Simulation summary

SrCaCuN (Cmcm) was studied in optB88-vdW (remark: doubtful: it includes the strain energy of another functional's geometry), where its formation energy equals -0.64 eV/atom. monoclinic Cd3Be2STe4 (No. 8) was studied in SCAN+rVV10, where its computed band gap Eg equals 1.44 eV. tetragonal NbCr8 (No. 139) was studied in r²SCAN, where its formation energy equals 0.31 eV/atom. Rb2MgCdF6 (Fm-3m) (-1% biaxial strain in the (001) plane) was studied in r²SCAN (remark: doubtful: two programs disagree under PBEsol), where its reciprocal of the direction-averaged inverse hole effective mass equals 7.344 m_e. Experimentally, unstrained LaCrO3 (Pnma) has an ordered moment of 2.49 μB (powder, for Cr, neutron diffraction). rhombohedral lanthanum orthochromite (No. 167) (biaxially strained by -1.5% in the (10-10) plane) was studied in mBJ, where its maximum local spin moment equals 2.630 μB. Within r²SCAN, hexagonal Cu3Al (No. 194) is found to have a mean atomic volume of 12.1 Å^3/atom. Within r²SCAN, tetragonal Ag7Cu (No. 123) (biaxially strained by +1% in the (110) plane) is found to have an out-of-plane strain normal to (110) of -1.427 %. Within SOGGA, cubic Ca6AlSnO2 (No. 225) (biaxially strained by -1.5% in the (001) plane) is found to have an average DOS within approximately ±0.2 eV of the Fermi level of 0.562 states/eV per atom, a strain energy of 2.999 meV/atom and a mean biaxial stress (tension positive) of -1.471 GPa. Within HSE, hexagonal Mn6GaGe (No. 187) is found to have a computed band gap Eg of 0.00 eV. rhombohedral Mg7Se6Te (No. 160) was studied in r²SCAN, where its crystallographic density Dx equals 3.368 g cm⁻³, its mean distance to the closest neighbouring atom equals 2.583 Å, its unit-cell edge length a equals 4.250 Å, its c lattice constant equals 72.98 Å and its average of the 4 shortest interatomic distances from the Mg site equals 2.605 Å. Within r²SCAN, orthorhombic Rh3Pt4 (No. 71) (-2.4% uniaxial strain parallel to [001]) is found to have a longest Rh bond length in the first coordination shell of 2.761 Å and an average Poisson strain of 0.771 %. tetragonal MgY2Se4 (No. 82) was studied in HSE, where its computed band gap Eg equals 3.31 eV. tetragonal FeAu (No. 123) was studied in EAM (force field), where its mean atomic volume equals 14.2 Å^3/atom. Within GGA-PBEsol, rhombohedral BeHg6Te7 (No. 146) (remark: without LO-TO splitting) is found to have a maximum zone-center phonon frequency (no LO-TO splitting) of 411 cm⁻¹. tetragonal PuGa (No. 123) was studied in r2SCAN+SOC (remark: not the ground state), where its magnetic moment equals 2.66 μB per atom. Li7Al (P-1) was studied in HSE, where its average DOS within approximately ±0.2 eV of the Fermi level equals 0.291 states/eV per atom. Within DD-r2SCANH, orthorhombic MgHgZnSe3 (No. 44) (using the MgHgZnS3 cell parameters) is found to have a computed band gap Eg of 2.26 eV. monoclinic C5H5NO3S (No. 14) (under an applied pressure of 2 GPa) was studied in HSE06+D3(BJ) (remark: without LO-TO splitting), where its maximum zone-center phonon frequency (no LO-TO splitting) equals 3304 cm⁻¹. Sb4S3Se2Te (P3m1) (+0.75% uniaxial strain along [1-100]) was studied in GW (G₀W₀@HSE06), where its computed band gap Eg equals 0.75 eV. tetragonal MnRhCoAl (No. 131) was studied in LDA, where its mean atomic volume equals 11.9 Å^3/atom. tetragonal RbCuC2 (No. 131) was studied in GGA-PBEsol, where its elastic tensor component C33 equals 17.12 GPa, its elastic tensor component C44 equals 2.88 GPa and its Hill-averaged Poisson ratio equals 0.300. In experiments on TaC (Fm-3m), the bulk modulus is 344 GPa (room-temperature experiment of Brown et al. 1966). TaC (P63/mmc) (started as wurtzite) was studied in GGA-PBEsol, where its K0 equals 270 GPa. Fe2AlB2 MAB phase (+2.4% uniaxial strain parallel to [100]) was studied in PBEsol+DMFT, where its maximum long-time d-shell magnetic moment in the paramagnetic phase equals 0.737 μB, its largest instantaneous d-electron local moment equals 1.800 μB and its quasiparticle mass renormalization equals 2.246. cubic V2MoFe (No. 225) was studied in HSE, where its computed band gap Eg equals 0.00 eV.